Simulation summary

FeI2 [P-3m1] by DFT (r2SCAN) (remark: not the ground state) => net magnetic moment μ 1.33 μB per atom
Fe2Co4Ni, (100)-cut slab, approximately 10 Å thick, indexed in the ordered unit cell, with Pt on the outermost Co sites by DFT (r2SCAN) => net magnetic moment μ 1.76 μB per atom
MoNiSi, (110)-cut slab, slab thickness of about 10 Å, surface indexed in the ordered cell by DFT (r2SCAN) => net magnetic moment μ 0.39 μB per atom
TiCoGe [#189] by DFT-PBEsol => net magnetic moment μ 0.04 μB per atom
Ba2SrCdFe2O6 [C2/m] by DFT-PBE => net magnetic moment μ 0.56 μB per atom
copper metasilicate [#51] by PBE+D3(BJ) (remark: not the ground state) => net magnetic moment μ 0.20 μB per atom
FeCo2Pd2 [#12] by DFT (LDA) => net magnetic moment μ 1.36 μB per atom
chromium niobate [#119] by DFT (LDA) => net magnetic moment μ 0.49 μB per atom
CoNi2Cu3 [#47] by DFT-PBE => net magnetic moment μ 0.47 μB per atom
CdCl2-type nickel(II) iodide, free-standing 2D crystal, 2-layer slab by rev-vdW-DF2 (remark: not the ground state) => net magnetic moment μ 0.67 μB per atom
NbMnGe4, (100)-cut slab, approximately 8 Å in thickness, {001}-oriented with respect to the parent tetragonal axes by DFT (r2SCAN) => net magnetic moment μ 0.48 μB per atom
Ti3Pb, (0001)-cut slab, thickness of about 10 Å, with substitution of the outermost Pb by In by DFT-PBEsol => net magnetic moment μ 0.26 μB per atom
L12 Ni3Fe [Pm-3m], (111) surface, 6.0 Å film by DFT (LDA) => net magnetic moment μ 1.19 μB per atom
Mn2NiPd3Ge3 [#38] by DFT-PBEsol => net magnetic moment μ 0.76 μB per atom
Mn2BiAs [#187], (11-20) slab, film 5.7 angstroms in thickness by DFT-PBEsol => net magnetic moment μ 1.61 μB per atom
TiNbO4 [#119] by HSEsol => net magnetic moment μ 0.15 μB per atom
PdNi2 [#164], (11-20) slab, film 4.0 angstroms in thickness by vdW-DF-cx => net magnetic moment μ 0.63 μB per atom
full-Heusler VMn2Al, (1 1 0) slab, film 8.1 angstroms in thickness by DFT-PBEsol (remark: doubtful) => net magnetic moment μ 0.71 μB per atom
nickel, (1 1 1) slab, film 5.9 angstroms in thickness by DFT-PBE => net magnetic moment μ 0.71 μB per atom
Co [Fm-3m] by DFT-PBE => net magnetic moment μ 1.63 μB per atom [experimental value: net moment = 1.75 μB/atom (extrapolated to 0 K, by extrapolation from cubic alloys)]
Cu2In2HfSnO8 [#44] by DFT (LDA) => net magnetic moment μ 0.01 μB per atom
Fe3Co [#65] by DFT-PBE => net magnetic moment μ 2.30 μB per atom [experimental value: Fe3Co (phase not stated): saturation moment per atom = 2.5 μB (approximate peak value of Fe-Co alloys near this composition)]
NiNbO4 [#13], (0 1 0) slab, film 10.9 angstroms in thickness by DFT-PBEsol => net magnetic moment μ 0.17 μB per atom
Rb2OsBr6 [#225], (1 1 1) slab, film 17.9 angstroms in thickness by DFT-PBEsol => net magnetic moment μ 0.22 μB per atom
karelianite (vanadium(III) oxide) by hybrid DFT (HSE06) => net magnetic moment μ 0.80 μB per atom
Ru2CoNi [#47], (1 1 0) slab, film 4.2 angstroms in thickness by DFT-PBEsol (remark: doubtful) => net magnetic moment μ 0.28 μB per atom
MoFe2B4 [Immm] by DFT (r2SCAN) => net magnetic moment μ 0.29 μB per atom
MnAs [Pnma], (100) surface, 5.4 Å film by DFT-PBEsol => net magnetic moment μ 1.40 μB per atom
CrPSe4 [C2/m] by rev-vdW-DF2 => net magnetic moment μ 0.50 μB per atom
CeSn3, (111)-cut slab, thickness of about 8 Å, with substitution of the outermost Ce by Y by DFT-PBEsol => net magnetic moment μ 0.08 μB per atom
TiFeS2 [#164], (10-10) slab, film 5.8 angstroms in thickness by vdW-DF2 (remark: doubtful) => net magnetic moment μ 0.54 μB per atom
Fe4Ni [#69], (0 1 0) slab, film 6.0 angstroms in thickness by DFT-PBE => net magnetic moment μ 2.33 μB per atom